- AuSn (space group Cmmm): PBEsol mass per unit volume 12.37 g cm⁻³, avg. NN distance rNN 2.985 Å, unit-cell parameter a 4.768 Å, b 4.945 Å, lattice parameter c 3.593 Å, closest interatomic contact involving gold 2.985 Å; vs observed: AuSn (P63/mmc): density 11.833 g/cm³ (287.8 K, specific gravity of alloy at this composition)
- cubic LiMg2La (space group Fm-3m, No. 225): HSE06 (remark: doubtful: it includes the strain energy of another functional's geometry) formation energy -0.07 eV atom⁻¹
- Ir2Pb (space group Pnma): PBEsol formation energy 0.55 eV atom⁻¹
- tetragonal ZrTiSi (space group P4/nmm, No. 129): HSE06 density of electronic states g(E) within roughly 0.2 eV on either side of the Fermi level 0.559 states/eV per atom
- Zr3Nb2Se10 (space group C2/m): TASK density of electronic states g(E) within roughly 0.4 eV on either side of the Fermi level 0.304 states/eV per atom
- tetragonal SrAuSn2Ge (space group I4mm, No. 107): PET-OMAD-S (machine-learned potential) lowest optical phonon frequency at Γ (imaginary shown as negative) 47.42 cm-1
- orthorhombic In4Bi (space group Cmce, No. 64): TM (remark: doubtful: it includes the strain energy of another functional's geometry) formation energy 0.09 eV atom⁻¹
- tetragonal Sc4TiCd5 (space group P4/mmm, No. 123): rev-vdW-DF2 (remark: doubtful: it includes the strain energy of another functional's geometry) formation energy -0.23 eV atom⁻¹
- AuCu4Ag2In2 (space group C2/m): SOGGA formation energy -0.02 eV atom⁻¹
- tetragonal CrRu5Si4 (space group P4/mmm, No. 123): PET-OMat-S (machine-learned potential) (remark: not the ground state) lowest optical phonon frequency at Γ (imaginary shown as negative) 61.82 cm-1
- orthorhombic ZnHgSeTe (space group Pmm2, No. 25): Stillinger-Weber (force field) lowest optical phonon frequency at Γ (imaginary shown as negative) 79.29 cm-1
- triclinic C4H5N3O2 (space group P1, No. 1), -1.5% [100] uniaxial strain: HSE06+D3 mean atomic volume 9.6 Å³ per atom; vs observed: unstrained C4H5N3O2 (P1): volume 9.69 Å³/atom (105 K, diffraction)
- Pd6AlSb (space group Cmmm): HSE06 (remark: doubtful: it includes the strain energy of another functional's geometry) ΔE relative to the P4/mmm configuration 4.482 meV/atom
- monoclinic MgRhSi2 (space group P2_1/m, No. 11): HSE06 theoretical band gap 0.00 eV
- Hf3ZrC2 (space group Pm), -1% uniaxial strain along [010]: r²SCAN density of electronic states g(E) within roughly 0.2 eV on either side of the Fermi level 0.535 states/eV per atom, energy difference ΔE with respect to the unstrained lattice 1.002 meV/atom, uniaxial stress σ (positive in tension) -2.396 GPa
- hexagonal PuIr3B2 (space group P6/mmm, No. 191), ε_biax = +2.4% in the (0001) plane: HSE06 mean atomic volume 13.8 Å³ per atom
- trigonal TaRu2P2 (space group P-3m1, No. 164), fixed TaNi2P2 cell: HSE06 theoretical band gap 0.00 eV
- Os2PO5 (space group I41/amd): r²SCAN mean atomic volume 11.7 Å³ per atom
- Y3NbO7 (space group Cmcm), +1.6% biaxial strain in the (001) plane: PBE0 theoretical band gap 5.22 eV
- Y2AuPd3 (space group P4mm), +0.5% uniaxial strain along [100]: HSE06 theoretical band gap 0.00 eV
- tetragonal Ta5Pd (space group P4/mmm, No. 123): r²SCAN unit-cell parameter a 3.301 Å, lattice parameter c 9.670 Å, mass per unit volume 15.94 g cm⁻³, avg. NN distance rNN 2.827 Å
- tetragonal GdCo2Ge2 (space group I4/mmm, No. 139), under +1.5% shear between [001] and [100]: PBEsol (remark: doubtful: the result may have an error that comes from the set-up or the analysis) max. atomic spin moment ms 7.029 μ_B
- rhombohedral Ca4RuO6 (space group R-3c, No. 167), -2.4% [0001] uniaxial strain: MACE-MPA-0 (machine-learned potential) mean atomic volume 13.0 Å³ per atom
- stannite Cu2CdSnS4 (space group I-42m), +0.5% uniaxial strain along [110]: SCAN theoretical band gap 0.29 eV; vs observed: unstrained Cu2CdSnS4 (stannite, I-42m): band gap 1.24 eV (300 K, direct, average or recommended value)